DFT results

compound; space group; system; functional; remark; result; expt.
cubic BaSrCrTaO6; F-43m; at 2 GPa; mBJ; not the ground state; highest spin magnetic moment among all atomic sites 2.696 μ_B; -
trigonal GeSe; P3m1; -; M06-SX; -; calculated direct gap Eg,dir 1.667 eV; GeSe (Pnma): smallest direct gap = 1.15 eV (single crystal, room-temperature absorption)
orthorhombic BaEuIr2Ge6; Amm2; -; HSE06 hybrid DFT; -; "mean density of states in a window of roughly ±0.2 eV centred on EF 0.307 states/eV per atom; spin polarization around the Fermi energy 1.27 %; highest spin magnetic moment among all atomic sites 6.934 μ_B"; -
orthorhombic WNbCN; Pmma; in the TaNbCN lattice; HSE06 hybrid DFT; -; mean density of states in a window of roughly ±0.2 eV centred on EF 0.172 states/eV per atom; -
tetragonal SrSnO3; I4/mcm; -; DFT (PBEsol); -; largest normal-mode wavenumber at the simulation cell's Brillouin-zone center 740.1 cm⁻¹; -
orthorhombic Sr2SnO4; Cmce; at 2.5 GPa; r2SCANh+SOC; -; V/N 14 A^3/atom; -
Na4Li2PSb; Amm2; -; PET-OMat-S (machine-learned potential); -; "shear modulus (VRH average) 9.75 GPa; Hill-averaged Young's modulus 25.40 GPa; Poisson's ratio (Hill) 0.303; longitudinal wave speed cL in a polycrystal 3.952 km s⁻¹; transverse elastic wave velocity in the polycrystal 2.102 km s⁻¹; elastic Debye temperature θD 241.3 K"; -
KNaIn2IBr3; Pm; -; DFT (PBEsol); -; "hole conductivity effective mass (directional harmonic mean) 0.879 mₑ; shear modulus (VRH average) 6.74 GPa; Hill-averaged Young's modulus 17.92 GPa; largest normal-mode wavenumber at the simulation cell's Brillouin-zone center 143.4 cm⁻¹; excess enthalpy over a mechanical mixture of P2/m KNaIn2I4 and P2/m KNaIn2Br4 1.185 meV/atom; Poisson's ratio (Hill) 0.329"; -
tetragonal BaMg3La2; P4/mmm; -; HSE06 hybrid DFT; -; mean density of states in a window of roughly ±0.4 eV centred on EF 0.818 states/eV per atom; -
orthorhombic SrCdAl4; Cmmm; -; HISS; -; calculated band-gap energy 0.0 eV; -
cubic MgScZn2; Fm-3m; -; HSE06 hybrid DFT; -; calculated band-gap energy 0.0 eV; -
rhombohedral MgAgCl3; R-3; -; r2SCAN+D3(BJ); -; low-frequency dielectric constant 8; -
orthorhombic Pt5Cu; Amm2; -; AM05; -; mean density of states in a window of roughly ±0.4 eV centred on EF 1.382 states/eV per atom; -
BeZnSeTe; P3m1; -; PET-OMat-S (machine-learned potential); -; formation energy -0.6 eV per atom; -
hexagonal SnMgSe2; P6_3mc; uniaxially strained by +1.6% along [1-100]; rVV10; -; lowest q = 0 optical phonon frequency ν_opt (minus sign if imaginary) 19.62 cm⁻¹; -
La3Zn3SiGe2; R32; -; DFT (PBEsol); -; formation energy -0.7 eV per atom; -
monoclinic ordered La2Sc2Se0.5S0.5; C2/m; -; HISS+SOC; -; calculated band-gap energy 0.0 eV; -
CaInBi2; C2/m; -; HSE06 hybrid DFT; -; V/N 29 A^3/atom; -
orthorhombic V3Cr2W7; Immm; -; HSE06 hybrid DFT; -; calculated band-gap energy 0.0 eV; -
orthorhombic SO2Cl2; Fdd2; at 2 GPa; SOGGA; -; calculated band-gap energy 3.9 eV; -
delafossite PdCoO2; R-3m; -; r2SCAN+SOC; -; V/N 10 A^3/atom; -
rhombohedral ordered Ga0.25Al0.75P0.25Sb0.75; R3m; -; r2SCAN meta-GGA; -; lowest q = 0 optical phonon frequency ν_opt (minus sign if imaginary) 46.56 cm⁻¹; -
Co2PtPdSi2; P4mm; +0.75% uniaxial strain along [110]; DFT (PBEsol); without LO-TO splitting; highest optical phonon frequency at Γ 435 cm⁻¹; -
tetragonal Ag4O3; I4_1/amd; in the Cu4O3 lattice; DFT-LDA; -; mean density of states in a window of roughly ±0.4 eV centred on EF 0.401 states/eV per atom; -
rhombohedral NaGeSb; R3m; -; MS1; -; me* 0.24 mₑ; -
inverse perovskite Sc3InN; -; uniaxially strained by -2.4% along [110]; r2SCAN meta-GGA; -; "mean density of states in a window of roughly ±0.2 eV centred on EF 0.466 states/eV per atom; E_strain 7.095 meV/atom; stress along the uniaxial loading direction (positive for tension) -5.486 GPa"; -
tetragonal NaAlI4; I-4; -; SG4; doubtful: it relaxed to a cell whose proportions differ from the given one's by over 8%; calculated direct gap Eg,dir 3.977 eV; -
monoclinic BaSeO3; P2_1/m; -; vdW-DF2; -; V/N 19 A^3/atom; -
tetragonal CdCN2; I-4m2; -; DFT-LDA; -; me* 0.73 mₑ; -
tetragonal ordered GaSb0.2As0.8; I-4m2; -; r2SCAN+D4+SOC; -; me* 0.04 mₑ; -
tetragonal Sc2TiInN; P4/mmm; -; r2SCAN meta-GGA; -; mean density of states in a window of roughly ±0.4 eV centred on EF 0.684 states/eV per atom; -
MgCd3O4; P-43m; -; r2SCAN meta-GGA; -; "ρ_calc 5.819 g cm⁻³; average nearest-neighbour interatomic distance 2.063 angstrom; unit-cell parameter a 4.952 angstrom; average O-site bond length (4 nearest neighbors) 2.148 angstrom"; -